DFT results

At the HSE12s level, Al (space group Pa-3) (remark: doubtful) shows a near-Fermi-level density of states (DOS, window half-width ≈ 0.2 eV) of 0.357 states/eV per atom.

According to r²SCAN, Hf4TiN4 (space group I4/m) has a near-Fermi-level density of states (DOS, window half-width ≈ 0.2 eV) of 0.436 states/eV per atom.

At the optB88-vdW level, Rh8Ge (space group I4/mmm) shows a near-Fermi-level density of states (DOS, window half-width ≈ 0.2 eV) of 1.506 states/eV per atom.

According to HSE06+D3(BJ), Hf2SnTe6 (space group C2/m) (on the lattice of Hf2VTe6) has a near-Fermi-level density of states (DOS, window half-width ≈ 0.2 eV) of 0.285 states/eV per atom.

At the SG4 level, Y$_3$C$_2$ (space group R$\bar{3}$m) (under 5 GPa pressure) shows a near-Fermi-level density of states (DOS, window half-width ≈ 0.2 eV) of 0.445 states/eV per atom.

At the HSE level, InAl3N3As (space group P3m1) shows a near-Fermi-level density of states (DOS, window half-width ≈ 0.2 eV) of 0.078 states/eV per atom.

According to rev-vdW-DF2, HfTa$_2$S$_2$Se$_4$ (space group P3m1) (under 1 GPa pressure) has a near-Fermi-level density of states (DOS, window half-width ≈ 0.2 eV) of 0.612 states/eV per atom.

At the DFT-LDA level, Au$_6$PdMg (space group I4/mmm) (-1.6% biaxial strain parallel to (001)) shows a near-Fermi-level density of states (DOS, window half-width ≈ 0.2 eV) of 0.298 states/eV per atom.

According to GGA-PBEsol, CaCu5-type Co$_5$Y has a near-Fermi-level density of states (DOS, window half-width ≈ 0.2 eV) of 1.515 states/eV per atom, a spin polarisation near the Fermi level of -78.19 % and a largest local spin magnetic moment μ$_{spin}$ of 1.565 μ_B. Experiment gives it an ordered moment of 1.48 μB (for Co, 290 K, neutron powder diffraction).

According to GGA-PBEsol, Al$_3$PtTi$_2$ (space group R$\bar{3}$m) has a near-Fermi-level density of states (DOS, window half-width ≈ 0.2 eV) of 0.957 states/eV per atom.

According to HSE, Ga$_2$Au$_2$CaSr (space group P$\bar{3}$m1) (uniaxially strained by -1% along [0001]) (remark: doubtful: the k-mesh, or the interpolation on it, may be too coarse) has a near-Fermi-level density of states (DOS, window half-width ≈ 0.2 eV) of 0.399 states/eV per atom.

According to r²SCAN, Cr2Ir (space group Fd-3m) has a near-Fermi-level density of states (DOS, window half-width ≈ 0.2 eV) of 0.679 states/eV per atom.